Computed values

In the lab, La2MoO6 (I41/acd) shows an optical gap of 3.65 eV (at an unstated temperature, by reflection spectroscopy, on a powder). B3PW91 predicts that Se substituting for O (4-fold site) in La2MoO6 in I41/acd (1 in 24) has a theoretical largest energy gap near the Fermi level of 2.962 eV and a theoretical E_LUMO − E_HOMO of 2.962 eV.

PBEsol gives Ga4Cu2NiSr in R-3m, No. 166 an E_form of -0.30 eV/atom.

r2SCAN gives the point defect C_{Si}^{0} (site 2 of 6) in SnSi6C in P3m1, No. 156 (32-atom simulation cell, with respect to the elemental phases) a defect formation energy of 1.33 eV.

vdW-DF3-opt2 predicts that the (010) surface of HgZn2Te3 in Imm2 (6.6 Å film) has a valence band maximum below the vacuum level of 5.13 eV.

HSE06 predicts that the (100) facet of ordered Sc0.2In0.8N in I4/m, No. 87 (3.6 Å slab) (remark: doubtful) has an electron affinity of 4.41 eV.

r2SCAN predicts that CsNaHgF6 in P312 has a DOS near E_F (about ±0.2 eV) of 1.205 states/eV per atom.

r2SCAN predicts that Al4AuCaGe2 in R-3m, No. 166 has a cell parameter a of 4.186 angstrom and a c-axis length of 32.07 angstrom.

r2SCAN gives the (010) surface of CaAgSb in Pnma (6.8 Å film) an electron affinity of 3.60 eV.

PBEsol predicts that the point defect Ti_{In} in InCd2AgS4 in I-42m, No. 121 (1 out of 5) (remark: doubtful: the moment doesn't fit the electron count, so bands are partly filled on this k-mesh) has a M_tot per cell of 0.750 μB and a max. atomic spin moment m_s of 0.561 μB.

PBEsol predicts that the (100) facet of marcasite FeS2 (8.8 Å slab) has a surface energy γ of 2.15 J m⁻².

r2SCAN+rVV10 predicts that KGeVCl6 in P312 has a max. atomic spin moment m_s of 2.085 μB.

BEEF-vdW predicts that a neutral Ca-on-Pd antisite (site 2 of 3) in Ca2Pd4CuAs3 in P-4m2 (30-atom cell) has a DOS near E_F (about ±0.4 eV) of 0.408 states/eV per atom.

r2SCAN predicts that the (11-20) facet of ZnCdMgSe3 in P3m1, No. 156 (8.3 Å slab) has an electron affinity of 3.73 eV.

PET-OMAD-S (machine-learned potential) predicts that the (001) facet of In2Se in C2/m, No. 12 (12.2 Å slab) has a surface energy γ of 0.35 J m⁻².

PET-OMat-S (machine-learned potential) gives Pt2Mg5Ba in Immm, No. 71 a K_0 of 42 GPa.

PBEsol gives ordered Hf0.5Zr2.5Ru2 in P4/mmm, No. 123 a K_0 of 167 GPa.

rVV10 predicts that the point defect v_{In}^{0} (next to 1 Ga, 1 Se and 2 Te) in ordered In0.75Ga0.25Te0.5Se0.5 in Pm, No. 6 (32-atom simulation cell, with respect to the elemental phases) has a defect formation energy of 1.88 eV.

r2SCAN+rVV10 gives the (010) facet of ordered Hg0.2Zn0.8Te in Imm2, No. 44 (10.9 Å slab) a theoretical band gap E_g of 1.54 eV.

r2SCAN+rVV10 gives the point defect Re_{Sb} (next to 6 Se) in Sb2Se2Te in R3m, No. 160 (1 out of 14) a cell parameter a of 4.100 angstrom, a c-axis length of 29.30 angstrom, an average distance from the impurity site to the 6 nearest atoms of 2.565 angstrom and a lattice volume change on a per-atom basis of -1.752 %.

PBEsol predicts that the (10-10) facet of Mo3W2Ta4 in P-3m1, No. 164 (7.8 Å slab) has an electron work function of 4.12 eV.

HSE06 gives SnNi8La3 in Cm, No. 8 a DOS near E_F (about ±0.4 eV) of 0.531 states/eV per atom.

PBEsol gives Al3GaIn3N7 in Cm, No. 8 (remark: doubtful) a direction-averaged hole mass m_h (harmonic mean) of 0.846 m_0.

PBEsol predicts that the point defect v_{Ce}^{0} in Ru2CeGe2 in I4/mmm, No. 139 (simulation box of 25 atoms) has a DOS near E_F (about ±0.4 eV) of 1.531 states/eV per atom, a spin polarisation of the electronic states near the Fermi level of 35.12 % and a max. atomic spin moment m_s of 0.486 μB.

MACE-MPA-0 (machine-learned potential) gives ordered Sr0.5Ca0.5NbO3 in I-42m, No. 121 an E_form of -2.89 eV/atom.

vdW-DF2 predicts that ordered Sc4FeIn0.5Ga2.5 in I4/mmm, No. 139 has a theoretical band gap E_g of 0.00 eV.

LDA predicts that NiMnSrAs2 in I-4m2, No. 119 (remark: doubtful: it includes the strain energy of another functional's geometry) has an E_form of -0.61 eV/atom.

PBEsol predicts that a neutral H interstitial in NbRhPtZn in I-4m2 (32-atom cell, from the pure elements) has a defect formation energy of 0.40 eV.

PBEsol predicts that GaHf6P2 in P-62m, No. 189 (remark: without LO-TO splitting) has an ω_max(Γ) of 311 cm^-1.

r2SCAN+D3(BJ) gives ordered In0.5Ga0.5Se0.75Te0.25 in Cm, No. 8 a theoretical largest energy gap near the Fermi level of 0.876 eV and a theoretical E_LUMO − E_HOMO of 0.876 eV.

r2SCAN predicts that GaCuHfSc in F-43m, No. 216 has a cell parameter a of 6.552 angstrom, a crystal density of 8.423 g/cc, an avg. NN distance r_NN of 2.837 angstrom and a minimum nearest-neighbour distance of 2.837 angstrom.

r2SCAN gives the point defect P_{S} (site 2 of 2) in Sn4TiS2Se8 in P3m1, No. 156 (1 out of 6) (remark: doubtful: it includes the strain energy of another functional's geometry) a substitutional energy of 2.09 eV.

WC gives PbSnSr4S6 in C2, No. 5 (remark: doubtful) an effective mass of electrons of 0.66 m_0.